Calculated properties

We ran DFT-PBEsol on the (11-20) surface plane of hexagonal SrHSBr [P63mc] (11.7 Å film) and found that its CBM depth below vacuum is 2.14 eV.

We ran HISS on the (100) surface plane of monoclinic ordered YSc1.5Ga0.5N3 [C2/m] (6.9 Å film) and found that its CBM depth below vacuum is 1.38 eV.

We ran HSEsol on the (11-20) surface plane of rhombohedral Sr2ScBiO6 [R-3] (5.8 Å film) and found that its CBM depth below vacuum is 3.42 eV.

When a 2D sheet of monoclinic AsP3 [Cm] (1 layer) is calculated with MVS (remark: doubtful), the CBM depth below vacuum is 4.25 eV.

When the (010) surface of NaO [Immm] (9.7 Å film) is calculated with DFT-r2SCAN, the CBM depth below vacuum is 1.93 eV.

When the (110) surface of chalcopyrite ZnSnN2 [I-42d] (5.0 Å film) is calculated with HSE12, the CBM depth below vacuum is 4.28 eV.

When the (11-20) surface plane of rhombohedral KBr3 [R-3m] (10.6 Å film) is calculated with DFT-PBEsol, the CBM depth below vacuum is 4.25 eV.

When the (100) surface plane of avogadrite (KBF4) [Pnma] (8.6 Å film) is calculated with DFT-PBEsol, the CBM depth below vacuum is 0.98 eV.

When the (101) surface plane of tetragonal LaNbO4 (4.9 Å film) is calculated with r2SCAN+rVV10+SOC, the CBM depth below vacuum is 2.12 eV.

We ran DFT-r2SCAN on the (110) surface of Fr2TeS2 [Cmc21] (12.8 Å film) and found that its CBM depth below vacuum is 1.88 eV.

We ran HISS on the (010) surface plane of monoclinic ordered Sn0.4Ge0.6Te [Cm] (4.3 Å film) and found that its CBM depth below vacuum is 3.81 eV.

When the (110) surface plane of zinc-blende CdSe (6.5 Å film) is calculated with DFT-r2SCAN, the CBM depth below vacuum is 4.01 eV. When CdSe (wurtzite, P63mc) is measured, the electron affinity is 4.95 eV (300 K).

We ran WC on the (11-20) surface plane of rhombohedral Ca2AuO2Br [R-3m] (9.4 Å film) and found that its CBM depth below vacuum is 1.50 eV.

When the (110) surface plane of orthorhombic KHS [Pmc21] (4.1 Å film) is calculated with DFT (LDA), the CBM depth below vacuum is 1.57 eV.

We ran DFT-HSE06 on the (010) surface plane of monoclinic Nb2Te3 [P21/m] (3.6 Å film) (remark: doubtful: this k-mesh is coarse for a metal) and found that its CBM depth below vacuum is 4.44 eV.

We ran r2SCAN+D3(BJ) on the (010) surface plane of monoclinic CaBiO3 [P21/c] (9.0 Å film) and found that its CBM depth below vacuum is 4.50 eV.

We ran DFT-PBEsol on the (11-20) surface plane of rhombohedral KBiSSe [R3m] (6.2 Å film) and found that its CBM depth below vacuum is 3.39 eV.

We ran HISS on the (110) surface plane of triclinic BaSr2CrF8 [P-1] (3.5 Å film) and found that its CBM depth below vacuum is 1.46 eV.

We ran DFT-HSE06 on the (11-20) surface plane of hexagonal KCrO2 [P63/mmc] (7.6 Å film) (remark: not the ground state) and found that its CBM depth below vacuum is 0.80 eV.

We ran DFT-r2SCAN on the (010) surface of GaAlBAs3 [Cm] (7.5 Å film) and found that its CBM depth below vacuum is 4.40 eV.

We ran DFT-PBEsol on the (001) surface plane of ullmannite-type IrBiTe (13.0 Å film) and found that its CBM depth below vacuum is 4.45 eV.

When the (001) surface plane of monoclinic CaScAuTe3 [P21/m] (9.6 Å film) is calculated with DFT-HSE06, the CBM depth below vacuum is 3.98 eV.

When the (100) surface plane of orthorhombic SrPb2F6 [Immm] (8.3 Å film) is calculated with DFT (LDA), the CBM depth below vacuum is 1.75 eV.

We ran HISS+SOC on a 2D sheet of monoclinic PdTeO3 [P21/m] (2 layers) and found that its CBM depth below vacuum is 2.83 eV.

When a 2D sheet of monoclinic Tl4ZrSe4 [C2/m] (1 layer) is calculated with vdW-DF, the CBM depth below vacuum is 3.17 eV.

When the (010) surface plane of orthorhombic KAuSe [Cmcm] (12.2 Å film) is calculated with optPBE-vdW, the CBM depth below vacuum is 2.72 eV.

We ran DFT-PBEsol on a thin film exposing the (001) face of Tl2ZrBr6 (about 12 Å thick (on the ordered crystal's own axes)) and found that its CBM depth below vacuum is 4.02 eV.

We ran DFT-HSE06 on the (110) surface of Zn2OS [I-42d] (8.7 Å film) and found that its CBM depth below vacuum is 3.74 eV.

We ran DFT-r2SCAN on the (10-10) surface plane of rhombohedral NiRhF6 [R-3] (4.3 Å film) and found that its CBM depth below vacuum is 7.76 eV.

When a thin film exposing the (010) face of KCNS (about 13 Å thick, with Se for the outermost S) is calculated with optB88-vdW, the CBM depth below vacuum is 2.05 eV.

We ran HSE12s on the (010) surface plane of monoclinic ordered AlP0.4As0.4Sb0.2 [Cm] (8.0 Å film) and found that its CBM depth below vacuum is 4.16 eV.

When the (001) surface plane of SrSi2-type BaSi2 (5.0 Å film) is calculated with TASK, the CBM depth below vacuum is 2.56 eV. Measurements on BaSi2 (Pnma) find an electron affinity of 3.2 eV (film).